In the lab, NbYO4 (C2/c) shows a volume of 12.36 Å³/atom (diffraction). tetragonal NbYO4 (I-4m2) was studied in DFT-PBEsol, where its average volume per atom equals 14.4 Å³ per atom. Within MS2, SnPbSeTe (P4/mmm) is found to have an average volume per atom of 30.1 Å³ per atom. Within DFT-PBE, CoAg (P-6m2) is found to have an average volume per atom of 14.6 Å³ per atom. Within DFT-PBEsol, rhombohedral AlBiO3 (R3c) is found to have an average volume per atom of 11.0 Å³ per atom. trigonal WHfC (P3m1) was studied in DFT-PBEsol, where its average volume per atom equals 13.8 Å³ per atom. tetragonal ordered ZrGe0.5Si0.5O4 (I-4) was studied in DFT-r2SCAN, where its average volume per atom equals 10.2 Å³ per atom. Within DFT-PBE, In2GaAlP4 (Pmm2) is found to have an average volume per atom of 23.5 Å³ per atom. Within DFT-r2SCAN, LiAlS2 (P3m1) is found to have an average volume per atom of 19.8 Å³ per atom.